MgCd3SeTe3 (Amm2) was studied in HSE06 hybrid DFT, where its computed Eg (direct) equals 1.564 eV and its harmonic mean of the directional hole effective masses equals 0.306 m₀.

CO2 (P4_2/mnm, tetragonal) was studied in PBEsol0, where its computed Eg (direct) equals 9.458 eV.

Cs2InH5 (P4/mmm, tetragonal) (-1% uniaxial strain parallel to [110]) was studied in mTASK (remark: doubtful: the differences between the cells may be largely numerical noise or rounding), where its computed Eg (direct) equals 5.007 eV.

Within GW (G₀W₀@r2SCAN), PbMgSe2 (Amm2, orthorhombic) is found to have a computed Eg (direct) of 1.708 eV.

RbPbRhF6 (F-43m) (at 4 GPa) was studied in HSE06 hybrid DFT, where its computed Eg (direct) equals 4.285 eV and its harmonic mean of the directional hole effective masses equals 5.306 m₀.

Within HSE06 hybrid DFT, stillwellite-type SrBPO5 is found to have a computed Eg (direct) of 7.464 eV and a median of the optical transition energies of 15.29 eV.

C5H10N2Se2 (C2/c, monoclinic) (keeping the C5H10N2S2 lattice) was studied in HSE06+D3, where its computed Eg (direct) equals 3.762 eV.

Pb6SSe4Te (Cm, monoclinic) (4.5 GPa) was studied in r2SCAN meta-GGA, where its computed Eg (direct) equals 0.495 eV.

BeZn4Te5 (I-4) (on the lattice of BeCd4Te5) was studied in DD-PBE0, where its computed Eg (direct) equals 1.591 eV.

C10H10Br2N2 (P-1, triclinic) (4 GPa) was studied in HSE06+D3(BJ), where its computed Eg (direct) equals 1.970 eV and its harmonic mean of the directional hole effective masses equals 2.132 m₀.

In the lab, ZnV2O6 (C2/m) shows a smallest direct gap of 2.6 eV (powder, diffuse reflectance). Within HSE12, brannerite-type ZnV2O6 (C2/m) is found to have a computed Eg (direct) of 4.138 eV.

Mg2HgCdTe4 (P3m1, trigonal) was studied in HSE06 hybrid DFT, where its computed Eg (direct) equals 1.379 eV and its median of the optical transition energies equals 5.317 eV.

GeC (P63/mmc) (-3.6% uniaxial strain along [0001]) was studied in GW (G₀W₀@HSE06), where its computed Eg (direct) equals 0.883 eV.

RbAuF6 (R-3, rhombohedral) was studied in r2SCAN0, where its computed Eg (direct) equals 5.620 eV.

In experiments on Mg3N2 (Ia-3), the band gap is 2.8 eV. Mg3N2 (P-3m1, trigonal) was studied in HSE06 hybrid DFT, where its computed Eg (direct) equals 2.837 eV and its median of the optical transition energies equals 7.771 eV.

BaTi2O5 (Pnma, orthorhombic) (+1.6% uniaxial strain parallel to [010]) was studied in B1WC, where its computed Eg (direct) equals 4.437 eV.